First-principles data

[r²SCAN] YHfF7 (space group P21/m): average volume per atom = 11.9 Å3/atom
[r²SCAN] Sc2FeRu (space group I4/mmm, No. 139): average volume per atom = 16.9 Å3/atom
[r²SCAN] Cs2K2Au2O (space group I4/mmm, No. 139): average volume per atom = 35.8 Å3/atom
[r2SCAN+rVV10] EuIn2P2 (space group P63/mmc, No. 194): average volume per atom = 25.2 Å3/atom; vs observed: volume = 25.40 Å³/atom (90 K, diffraction)
[r2SCAN+U] BaTm2NiO5 (space group Immm): average volume per atom = 13.2 Å3/atom; vs observed: volume = 13.41 Å³/atom (diffraction)
[r2SCAN+U] Zn2MnO3 (space group P31m, No. 157): average volume per atom = 12.3 Å3/atom
[r²SCAN] LiCuO2 (space group P3m1, No. 156): average volume per atom = 8.6 Å3/atom
[HSE] Sr4Ta2O9 (space group P321, No. 150): average volume per atom = 15.0 Å3/atom
[r²SCAN] ZrCuSn (space group Pnma, No. 62): average volume per atom = 18.6 Å3/atom
[HSE06+D3] RbLa2I5 (space group I4/mcm, No. 140): average volume per atom = 35.7 Å3/atom
[GGA-PBE] TlAg5Te3 (space group P21/m, No. 11): average volume per atom = 25.4 Å3/atom
[r2SCAN+rVV10] Th3C2S2 (space group R-3m, No. 166): average volume per atom = 23.3 Å3/atom
[r2SCAN+U] FeTi2VO7 (space group Cc, No. 9): average volume per atom = 10.9 Å3/atom
[r2SCAN+D4] C5H5NCl2 (space group Cm, No. 8): average volume per atom = 12.9 Å3/atom
[r²SCAN] Ca5GaSn3 (space group P63/mcm): average volume per atom = 28.8 Å3/atom
[r2SCAN+U] TlNiF4 (space group I41/a, No. 88): average volume per atom = 17.2 Å3/atom
[r²SCAN] La2Pd6Cu11 (space group R-3m, No. 166): average volume per atom = 14.9 Å3/atom
[r²SCAN] NaSeO3 (space group P21/m, No. 11): average volume per atom = 16.1 Å3/atom
[r2SCAN+D4] TaI4Br (space group C2/m, No. 12): average volume per atom = 39.0 Å3/atom
[r2SCAN+rVV10] Cs2Cd3SnAs4 (space group Cm, No. 8): average volume per atom = 30.3 Å3/atom
[HSE] ZnBe2N2 (space group R3m): average volume per atom = 8.2 Å3/atom
[HSE] TeO2 (space group P42/mbc, No. 135): average volume per atom = 16.9 Å3/atom; vs observed: TeO2 (P41212): volume = 14.70 Å³/atom (diffraction)
[r2SCANh] karrooite (MgTi2O5) (space group Cmcm, No. 63): average volume per atom = 11.2 Å3/atom; vs observed: volume = 11.37 Å³/atom (diffraction)
[GGA-PBE] Fe2BO4 (space group Fd-3m, No. 227): average volume per atom = 8.7 Å3/atom; vs observed: Fe2BO4 (P21/c): volume = 9.83 Å³/atom (diffraction)
[r²SCAN] CaMg8O9 (space group Immm): average volume per atom = 9.8 Å3/atom
[r2SCAN+rVV10] MnO (space group I-4m2, No. 119): average volume per atom = 12.6 Å3/atom; vs observed: MnO (Fm-3m): volume = 10.97 Å³/atom (diffraction)
[r²SCAN] RaPt2 (space group Fd-3m, No. 227): average volume per atom = 22.3 Å3/atom
[r²SCAN] LiAlSiS4 (space group Pc): average volume per atom = 21.2 Å3/atom
[r²SCAN] KBaFe4P4 (space group Cmmm, No. 65): average volume per atom = 19.2 Å3/atom
[r2SCAN+rVV10] Ac2NiPdO6 (space group P21/c, No. 14): average volume per atom = 12.6 Å3/atom
[r²SCAN] CoPtBe2 (space group I4/mmm, No. 139): average volume per atom = 9.9 Å3/atom
[r²SCAN] Na5Li(O2)3 (space group P-62m, No. 189): average volume per atom = 11.7 Å3/atom